Calculated properties

DFT (PBEsol) gives the (10-10) surface of Sc2Rh3Ga (space group P-3m1) (7.6 Å film) a computed electronic band gap of 0.00 eV.
r2SCAN+D4 predicts that Na substituting for In in wurtzite InN (space group P63mc) (1 in 24) has a substitution energy of 3.66 eV.
rVV10 gives a sheet of Hf4PtS10 (space group C2/m) (2 layers) a m_h* (harmonic average over directions) of 0.479 m_0.
PET-OMat-S (machine-learned potential) predicts that Ni substituting for Ag (site 2 of 3) in Ag5Cu4 (space group C2/m) (1 in 20) has a substitution energy of 0.38 eV.
DFT (PBEsol) predicts that a neutral vacant S site in Ca₂S (space group R3̄m, No. 166) (supercell size: 24 atoms, chemical potential limit: Ca-rich) has a defect formation enthalpy ΔH_f of 0.41 eV.
r2SCAN meta-GGA gives a neutral Au-on-Zr antisite defect (13-fold site) in Sn₂AuZr₆ (space group P31m, No. 157) (27-atom supercell) a mean outward NN displacement Δr around the defect of -0.039 Å and a maximum host-atom displacement of 0.181 Å.
PBEsol+SOC predicts that URhAl (space group P-62m) has a near-Fermi-level density of states (DOS, window half-width ≈ 0.4 eV) of 1.695 states/eV per atom, a maximum local spin moment of 1.361 μ_B and a maximum on-site orbital magnetic moment (absolute value) of 1.496 μ_B. In experiments on it, the ordered moment is 0.94 μB (ZrNiAl type, for U, polarized neutron diffraction).
SevenNet-l3i5 (machine-learned potential) gives GaBi₃O₆ (space group P2₁/c, No. 14) (remark: without LO-TO splitting) a highest phonon wavenumber at q = 0 (without LO–TO splitting) of 523 cm⁻¹.
HSE06 hybrid DFT gives pyrochlore Ca₂Sb₂O₇ a computed largest energy gap near the Fermi level of 1.441 eV and a computed gap between the highest occupied and lowest unoccupied levels of 1.441 eV. Experiment gives Ca2Sb2O7 (orthorhombic, Imma) a band gap of 4.5 eV (powder, UV-vis diffuse reflectance).
HSE06 hybrid DFT predicts that Zn₅CdSe₄Te₂ (space group P31m, No. 157) has a computed electronic band gap of 2.00 eV.
MS0 gives a free-standing 2D crystal of ZnSnS₂ (space group P6₃mc, No. 186) (3 monolayers) (remark: doubtful) a work function of 3.32 eV.
r2SCAN meta-GGA predicts that a slab cut parallel to the (110) plane of TlSr (~8 Å thick, outermost Sr replaced by Ba) has a computed electronic band gap of 0.00 eV.